Simulation summary

[N12] V3W5 (Im-3m), +1.5% biaxial strain in the (110) plane: V/N = 14.9 Å³ per atom
[DFT (PBEsol)] magnesium pyroarsenate (Mg2As2O7) (C2/m, monoclinic), 15 GPa: V/N = 10.6 Å³ per atom [measured: Mg2As2O7 (C2/m) at ambient pressure: volume = 11.77 Å³/atom (diffraction)]